First-principles data

Calculations on NaGe2N3 (Cmc21) with GGA-PBE yield a calculated density of 4.62 g/cm3, an energy above the lowest-energy combination of other phases of -114 meV/atom and a cohesive energy E_c of 4.24 eV/atom.

Calculations on LuRuGe (Pnma) with GGA-PBE yield a magnetization M of 0.00 μB/atom.

With GGA-PBE, we obtain for B1 ZrN a magnetization M of 0.00 μB/atom.

Calculations on Cs2FeO(AsO4) (C2221) with r2SCAN+U yield a magnetization M of 0.00 μB/atom.

Calculations on Sc4Ir7Si6 (Im-3m) (compare: elements) with DFT-LDA yield a V_0 (LDA) of 14.66 Å³ per atom and a formation energy in the local density approximation of -1.112 eV/atom.

With r2SCAN+U, we obtain for KTP-type KVO(PO4) a mean atomic volume of 13.3 Å³ per atom. Measurements on it find a volume of 13.35 Å³/atom (diffraction).

With HSE, we obtain for KTl2ScF6 (Fm-3m) a magnetization M of 0.00 μB/atom.

Calculations on Ca3V2O8 (R-3m) with r2SCAN+U yield a calculated density of 3.22 g/cm3 and an energy above the lowest-energy combination of other phases of 37 meV/atom. Measurements on Ca3V2O8 (R3c) find a density of 3.177 g/cm³ (X-ray density).